DFT results

demicheleite-(Br) (BiSBr) by HSEsol -> lattice parameter along the a axis 8.121 angstrom, b-axis length 4.018 angstrom, c 9.983 angstrom; vs measured: a = 8.02, b = 4.01, c = 9.7 Å (diffraction, on the paper's own axes)
Ca12Al14O33 in I-4, no. 82 by PBEsol (remark: the highest of several in any direction) -> zone-center LO phonon frequency 912 1/cm